First-principles data

Task: estimate the HSE06 hybrid DFT result for Sn substituting for Sb (site 4 of 4) in Al3PSb2 in Pm (1 in 16).
Answer: theoretical widest gap near the Fermi level 0.952 eV and theoretical gap between filled and empty levels 0.000 eV

Task: estimate the r2SCAN+rVV10 result for a neutral Mn vacancy (site 1 of 2) in MgMn2SnO6 in R3 (40-atom cell).
Answer: theoretical widest gap near the Fermi level 0.465 eV and theoretical gap between filled and empty levels 0.000 eV

Q: What does HSE06 hybrid DFT give for AgInTe2 (silver indium ditelluride) in I-42d, no. 122?
A: The theoretical widest gap near the Fermi level is 0.985 eV and the theoretical gap between filled and empty levels is 0.985 eV.
In the lab, it shows a band gap of 1.03 eV.

Task: estimate the r2SCAN0 result for a neutral vacancy on the tellurium sublattice (VTe) (site 2 of 3) in Cd2Hg2STe3 in Pmm2, no. 25 (32-atom host supercell).
Answer: theoretical widest gap near the Fermi level 2.159 eV and theoretical gap between filled and empty levels 2.159 eV

Task: estimate the HSE06 hybrid DFT result for a neutral vacancy on the phosphorus sublattice (VP) (site 3 of 7) in AlGa2In4P7 in R3m, no. 160 (42-atom host supercell) (remark: doubtful).
Answer: theoretical widest gap near the Fermi level 0.731 eV and net spin moment of the cell 1 μB

Q: What does DD-r2SCANH give for a neutral vacancy on the selenium sublattice (VSe) (site 5 of 7) in Cd6SSe7Zn2 in P3m1, no. 156 (48-atom host supercell)?
A: The theoretical widest gap near the Fermi level is 1.931 eV and the theoretical gap between filled and empty levels is 1.931 eV.

Task: estimate the r2SCANh result for a neutral Ne interstitial in MgV2O6 in C2/m (54-atom cell).
Answer: theoretical widest gap near the Fermi level 3.827 eV and theoretical gap between filled and empty levels 3.827 eV

Task: estimate the DFT (PBEsol) result for Ba3In2O4S2 in I4/mmm, no. 139.
Answer: theoretical widest gap near the Fermi level 0.305 eV and theoretical gap between filled and empty levels 0.305 eV

Task: estimate the PBEsol0 result for chlorine replacing sulfur (ClS) (site 3 of 4) in HfS2Se2Zr in P3m1, no. 156 (site fraction 1/12) (remark: doubtful).
Answer: theoretical widest gap near the Fermi level 0.829 eV, net spin moment of the cell 0.500 μB and largest spin moment on one atom 0.102 μB

Q: What does HSE06 hybrid DFT give for a neutral vacancy on the yttrium sublattice (VY) in OSbYZn in P4/nmm, no. 129 (32-atom host supercell)?
A: The theoretical widest gap near the Fermi level is 0.874 eV and the theoretical gap between filled and empty levels is 0.000 eV.

Task: estimate the HSE06 hybrid DFT result for Ge2Sb4Se3Te5 in Cm, no. 8.
Answer: theoretical widest gap near the Fermi level 0.331 eV and theoretical gap between filled and empty levels 0.331 eV

Q: What does DSH give for a neutral native oxygen interstitial (O_i) in LiOH (anhydrous lithium hydroxide) in P4/nmm, no. 129 (48-atom host supercell)?
A: The theoretical widest gap near the Fermi level is 9.032 eV and the theoretical gap between filled and empty levels is 9.032 eV.

Q: What does HSE06 hybrid DFT give for a neutral vacancy on the scandium sublattice (VSc) (6-fold site) in Cl8NSc5 in C2/m, no. 12 (28-atom host supercell) (remark: doubtful: a hybrid seldom loses a moment, so this one has probably kept a false state from its start)?
A: The theoretical widest gap near the Fermi level is 2.551 eV, the theoretical gap between filled and empty levels is 0.000 eV, the net spin moment of the cell is 0.000 μB and the largest spin moment on one atom is 0.000 μB.

Task: estimate the DD-r2SCANH result for 6H-Ba3O9SrTa2.
Answer: theoretical widest gap near the Fermi level 6.790 eV and theoretical gap between filled and empty levels 6.790 eV

Task: estimate the BEEF-vdW result for gold replacing mercury (AuHg) (site 3 of 3) in Cd3Hg3MgS7 in Cm, no. 8 (11.1% Au doping).
Answer: theoretical widest gap near the Fermi level 0.599 eV and theoretical gap between filled and empty levels 0.000 eV

Q: What does DD-r2SCANH give for a neutral vacancy on the potassium sublattice (VK) in H8KN3 in C2221, no. 20 (48-atom host supercell)?
A: The theoretical widest gap near the Fermi level is 3.410 eV, the theoretical gap between filled and empty levels is 1.168 eV, the net spin moment of the cell is 1 μB and the largest spin moment on one atom is 0.180 μB.

Q: What does HSE06 hybrid DFT give for KBaVF6 in P3m1 (remark: doubtful)?
A: The theoretical widest gap near the Fermi level is 3.640 eV.

Q: What does r2SCAN meta-GGA give for phosphorus replacing arsenic (PAs) (site 1 of 3) in AlAs6Ga2In3 in P1, no. 1 (site fraction 1/18)?
A: The theoretical widest gap near the Fermi level is 0.660 eV and the theoretical gap between filled and empty levels is 0.660 eV.

Task: estimate the HSE06 hybrid DFT result for P substituting for Ge (site 2 of 8) in Ge2Si in P1 (1 in 16).
Answer: theoretical widest gap near the Fermi level 0.469 eV and theoretical gap between filled and empty levels 0.000 eV

Task: estimate the HSE06 hybrid DFT result for a neutral vacancy on the phosphorus sublattice (VP) (site 6 of 6) in AlIn2P3 in Pm, no. 6 (24-atom host supercell).
Answer: theoretical widest gap near the Fermi level 0.669 eV and theoretical gap between filled and empty levels 0.000 eV

Task: estimate the HSE06 hybrid DFT result for BaLa2Te4 in Cmcm, no. 63.
Answer: theoretical widest gap near the Fermi level 1.357 eV and theoretical gap between filled and empty levels 1.357 eV

Q: What does PBE0 give for a neutral O vacancy (site 2 of 2) in SrCaMo2O8 in I-4m2 (36-atom cell)?
A: The theoretical widest gap near the Fermi level is 3.049 eV and the theoretical gap between filled and empty levels is 2.937 eV.

Task: estimate the GW (G0W0@PBE) result for Pb substituting for Ba in BaSr3O4 in Cmmm (1 in 4).
Answer: theoretical widest gap near the Fermi level 3.732 eV and theoretical gap between filled and empty levels 3.732 eV

Task: estimate the DFT (PBEsol) result for chlorine replacing sulfur (ClS) in CdHg2S4Zn in I-42m, no. 121 (site fraction 1/16).
Answer: theoretical widest gap near the Fermi level 0.340 eV and theoretical gap between filled and empty levels 0.000 eV